DFT results

orthorhombic CCl<sub>2</sub>F<sub>3</sub>I (No. 64) by r²SCAN+D3(BJ) → a-axis lattice constant 6.885 angstrom, cell parameter along the b axis 8.012 angstrom, c-axis lattice parameter 21.34 angstrom, density 3.011 g/cm³, mean NN distance 1.783 angstrom, minimum distance from F to its nearest neighbors 1.311 angstrom
tetragonal URuGa<sub>5</sub> (No. 123) by DFT-PBEsol (remark: not the ground state) → a-axis lattice constant 4.285 angstrom, c-axis lattice parameter 6.667 angstrom, density 9.327 g/cm³, mean NN distance 2.639 angstrom, minimum distance from U to its nearest neighbors 2.936 angstrom, distance from uranium to the furthest atom in its first coordination sphere 3.334 angstrom; vs expt.: c = 6.8 Å (HoGa5Co type)
MgLaIrGe2 (I-4m2), +1.2% uniaxial strain along [001] by DFT-r2SCAN → a-axis lattice constant 4.187 angstrom, c-axis lattice parameter 11.27 angstrom, density 8.413 g/cm³, mean NN distance 2.715 angstrom, minimum distance from Ge to its nearest neighbors 2.585 angstrom, distance from germanium to the furthest atom in its first coordination sphere 2.603 angstrom
K2NiF4-type Ca2GeO4 (I4/mmm) by DFT-HSE06 → a-axis lattice constant 3.733 angstrom, c-axis lattice parameter 11.72 angstrom, density 4.407 g/cm³, mean NN distance 1.987 angstrom; vs expt.: a = 3.7, c = 11.88 Å (K2NiF4 type, 298 K, X-ray powder diffraction), density = 4.42 g/cm³ (K2NiF4 type, 298 K, X-ray density, X-ray powder diffraction)
orthorhombic PbSi<sub>2</sub>Ge<sub>3</sub> (No. 20) by DFT-r2SCAN → a-axis lattice constant 5.804 angstrom, cell parameter along the b axis 17.28 angstrom, c-axis lattice parameter 5.775 angstrom, density 5.518 g/cm³, mean NN distance 2.455 angstrom
orthorhombic ZrNb<sub>2</sub>Ti<sub>3</sub>Ge<sub>2</sub>Si (No. 38), +1.2% biaxial strain in the (010) plane by DFT-r2SCAN → a-axis lattice constant 3.703 angstrom, cell parameter along the b axis 11.88 angstrom, c-axis lattice parameter 6.961 angstrom, density 6.440 g/cm³, mean NN distance 2.625 angstrom, minimum distance from Ge to its nearest neighbors 2.602 angstrom
tetragonal Ta<sub>5</sub>WCo<sub>4</sub> (No. 123), at 3 GPa by DFT-r2SCAN → a-axis lattice constant 3.167 angstrom, c-axis lattice parameter 14.35 angstrom, density 15.28 g/cm³, mean NN distance 2.649 angstrom, Co-site bond length averaged over the 8 nearest neighbours 2.642 angstrom
triclinic Sb<sub>4</sub>Ta<sub>2</sub>O<sub>11</sub> (No. 2) by DFT-r2SCAN → a-axis lattice constant 6.664 angstrom, cell parameter along the b axis 7.554 angstrom, c-axis lattice parameter 10.09 angstrom, density 6.819 g/cm³, mean NN distance 1.980 angstrom
monoclinic NaLa<sub>2</sub>TlTe<sub>4</sub> (No. 10) by DFT-HSE06 → a-axis lattice constant 8.050 angstrom, cell parameter along the b axis 4.647 angstrom, c-axis lattice parameter 8.313 angstrom, density 5.732 g/cm³, mean NN distance 3.274 angstrom, β angle of the conventional unit cell 108.9 deg
monoclinic Ca<sub>2</sub>La<sub>2</sub>Pd<sub>2</sub>CuAg (No. 8), at 1 GPa by DFT-r2SCAN → a-axis lattice constant 8.024 angstrom, cell parameter along the b axis 8.875 angstrom, c-axis lattice parameter 5.934 angstrom, density 6.198 g/cm³, mean NN distance 2.898 angstrom, minimum distance from Ca to its nearest neighbors 3.046 angstrom
monoclinic NbAs<sub>2</sub> (No. 12), -3% biaxial strain in the (100) plane by DFT-r2SCAN → a-axis lattice constant 9.407 angstrom, cell parameter along the b axis 3.312 angstrom, c-axis lattice parameter 7.601 angstrom, density 7.715 g/cm³, mean NN distance 2.587 angstrom, minimum distance from As to its nearest neighbors 2.445 angstrom; vs expt.: NbAs2 (C2/m): a = 9.402, b = 3.395, c = 7.821 Å (powder X-ray diffraction, on the paper's own axes); unstrained NbAs2 (monoclinic, C2/m): density = 7.41 g/cm³
tetragonal ordered WFe<sub>3</sub>Si<sub>0.5</sub>Ge<sub>1.5</sub> (No. 107), -2.4% biaxial strain in the (001) plane by DFT-r2SCAN → a-axis lattice constant 3.834 angstrom, c-axis lattice parameter 18.66 angstrom, density 11.49 g/cm³, mean NN distance 2.413 angstrom, minimum distance from Ge to its nearest neighbors 2.351 angstrom, distance from germanium to the furthest atom in its first coordination sphere 2.440 angstrom
monoclinic In<sub>2</sub>B<sub>2</sub>PAs<sub>3</sub> (No. 8) by DFT-r2SCAN → a-axis lattice constant 13.73 angstrom, cell parameter along the b axis 3.756 angstrom, c-axis lattice parameter 6.755 angstrom, density 5.343 g/cm³, mean NN distance 2.215 angstrom, β angle of the conventional unit cell 115.2 deg
triclinic C<sub>9</sub>H<sub>9</sub>ClN<sub>2</sub>O<sub>2</sub> (No. 2) by r²SCAN+D3(BJ) → a-axis lattice constant 6.950 angstrom, cell parameter along the b axis 7.283 angstrom, c-axis lattice parameter 9.359 angstrom, density 1.595 g/cm³, mean NN distance 1.197 angstrom, minimum distance from Cl to its nearest neighbors 1.747 angstrom; vs expt.: a = 7.162, b = 7.417, c = 9.469 Å (298 K, X-ray diffraction, on the paper's own axes)
trigonal PtTl<sub>2</sub>F<sub>6</sub> (No. 164), +3% uniaxial strain along [1-100] by DFT-r2SCAN → a-axis lattice constant 6.075 angstrom, c-axis lattice parameter 4.685 angstrom, density 8.129 g/cm³, mean NN distance 2.164 angstrom, minimum distance from Tl to its nearest neighbors 2.876 angstrom, distance from thallium to the furthest atom in its first coordination sphere 3.079 angstrom
orthorhombic Cu<sub>2</sub>ZnSiSe<sub>4</sub> (No. 31), at 0.5 GPa by DFT-r2SCAN → a-axis lattice constant 7.723 angstrom, cell parameter along the b axis 6.753 angstrom, c-axis lattice parameter 6.439 angstrom, density 5.305 g/cm³, mean NN distance 2.337 angstrom, minimum distance from Zn to its nearest neighbors 2.432 angstrom; vs expt.: Cu2ZnSiSe4 (Pmn21): a = 7.83, b = 6.737, c = 6.449 Å (295 K, X-ray powder diffraction, on the paper's own axes); Cu2ZnSiSe4 (orthorhombic, Pmn21) at ambient pressure: density = 5.22 g/cm³
monoclinic ScInCS (No. 10) by DFT-r2SCAN → a-axis lattice constant 6.075 angstrom, cell parameter along the b axis 3.514 angstrom, c-axis lattice parameter 6.397 angstrom, density 5.253 g/cm³, mean NN distance 2.416 angstrom, β angle of the conventional unit cell 109.3 deg
tetragonal YRh<sub>2</sub>P<sub>2</sub> (No. 129), -2% uniaxial strain along [001] by DFT-r2SCAN → a-axis lattice constant 4.130 angstrom, c-axis lattice parameter 9.266 angstrom, density 7.495 g/cm³, mean NN distance 2.480 angstrom, minimum distance from P to its nearest neighbors 2.308 angstrom, distance from phosphorus to the furthest atom in its first coordination sphere 2.432 angstrom
Mo2VSe6 (C2/m) by rev-vdW-DF2 → a-axis lattice constant 16.26 angstrom, cell parameter along the b axis 3.293 angstrom, c-axis lattice parameter 7.525 angstrom, density 6.373 g/cm³, mean NN distance 2.495 angstrom, β angle of the conventional unit cell 112.1 deg
Ga4NP3 (P3m1) by DFT-r2SCAN → a-axis lattice constant 3.697 angstrom, c-axis lattice parameter 12.15 angstrom, density 4.457 g/cm³, mean NN distance 2.204 angstrom
monoclinic ordered Hf<sub>0.5</sub>Zr<sub>0.25</sub>Ti<sub>0.25</sub>Se<sub>2</sub> (No. 3), +1.6% biaxial strain in the (100) plane by r²SCAN+D3(BJ) → a-axis lattice constant 6.097 angstrom, cell parameter along the b axis 7.541 angstrom, c-axis lattice parameter 6.523 angstrom, density 6.244 g/cm³, mean NN distance 2.625 angstrom, minimum distance from Ti to its nearest neighbors 2.589 angstrom
orthorhombic Ga<sub>2</sub>AlAsP<sub>2</sub> (No. 20) by DFT-r2SCAN → a-axis lattice constant 5.530 angstrom, cell parameter along the b axis 16.58 angstrom, c-axis lattice parameter 5.529 angstrom, density 3.973 g/cm³, mean NN distance 2.381 angstrom
rhombohedral Pb<sub>5</sub>SnZnSe<sub>7</sub> (No. 160), -1% uniaxial strain along [0001] by DFT-r2SCAN → a-axis lattice constant 4.265 angstrom, c-axis lattice parameter 73.71 angstrom, density 7.608 g/cm³, mean NN distance 2.938 angstrom, minimum distance from Zn to its nearest neighbors 2.697 angstrom, distance from zinc to the furthest atom in its first coordination sphere 2.943 angstrom
rhombohedral Ga<sub>4</sub>AlN<sub>2</sub>As<sub>3</sub> (No. 160), +1% uniaxial strain along [1-100] by DFT-r2SCAN → a-axis lattice constant 3.694 angstrom, c-axis lattice parameter 45.48 angstrom, density 5.216 g/cm³, mean NN distance 2.169 angstrom, minimum distance from As to its nearest neighbors 2.342 angstrom, distance from arsenic to the furthest atom in its first coordination sphere 2.443 angstrom